At the GGA-PBEsol level, nickeline (NiAs) in P6_3/mmc, hexagonal (-3% biaxial strain in the (0001) plane) shows a volume of 13.5 Å³/atom. In the lab, unstrained NiAs (P63/mmc) shows a volume of 14.07 Å³/atom (diffraction).
At the GGA-PBEsol level, C15 ScAl2 (remark: without LO-TO splitting) shows a top optical phonon of 474 cm-1.